DFT results

We ran PBEsol on cubic Na$_{3}$AsSe$_{3}$ (P2$_{1}$3) and found that its lattice constant a is 8.807 Å, its D$_{calc}$ is 3.703 g/cm^3, its average nearest-neighbour interatomic distance is 2.660 Å, its min. Se–1NN distance is 2.419 Å and its longest Se bond length in the first coordination shell is 2.419 Å. When it is measured, a = 8.925 Å (single crystal, single-crystal X-ray diffraction).